* MnS2 [R-3m], +3.6% biaxial strain in the (0001) plane: LDA volume per atom 18.0 Å^3/atom; vs measured: unstrained MnS2 (Pa-3): volume 18.76 Å³/atom (diffraction)
* Ti2PdZn [I4/mmm, #139]: PBEsol volume per atom 14.8 Å^3/atom
* CaScZn4 [Pmmm, #47]: SOGGA11 volume per atom 20.9 Å^3/atom
* Ti2CN4 [P-3m1, #164]: HSE06 volume per atom 10.4 Å^3/atom